## Al2PAs (R-3m)
PET-OMat-S (machine-learned potential) results
lowest optical phonon at the zone centre (negative if imaginary): 55.64 cm⁻¹
mean lattice thermal conductivity at 300 K: 37.22 W/(m K)
lattice thermal conductivity across the c axis at 300 K: 43.87 W/(m K)
lattice thermal conductivity along the c axis at 300 K: 23.92 W/(m K)
mean lattice thermal conductivity at 300 K with a single isotope of each element: 37.22 W/(m K)

## orthorhombic Cs2CdTe2 (Ibam)
DFT-HSE06 results
calculated band gap: 2.73 eV

## orthorhombic CrGa (Cmcm)
DFT-PBEsol results
calculated band gap: 0.00 eV

## monoclinic Ti6Al3CN2 (C2/m), on the lattice of Hf6Al3CN2
r²SCAN-L results
density of states within about 0.4 eV of the Fermi level: 0.690 states/eV per atom

## rhombohedral niobium disulfide (R-3m), at 0.5 GPa
DFT (LDA) results
remark: without LO-TO splitting
highest zone-center phonon: 412 cm⁻¹
experiment: NbS2 (3-layer polytype, R3m) at ambient pressure: highest zone-centre phonon = 450 cm⁻¹ (Raman spectroscopy)

## trigonal Ca3FeNb2O9 (P-3m1)
vdW-DF results
density of states within about 0.4 eV of the Fermi level: 0.159 states/eV per atom
spin polarisation near the Fermi level: -92.88 %
largest spin moment on one atom: 3.704 μB

## hexagonal WMo3Se8 (P-6m2), -1.5% uniaxial strain along [11-20]
PET-OMAD-S+D3(BJ) (machine-learned potential) results
energy relative to the unstrained cell: 2.426 meV/atom
uniaxial stress, positive in tension: -2.800 GPa

## trigonal Ga3N2As (P3m1)
AM05 results
calculated band gap: 0.00 eV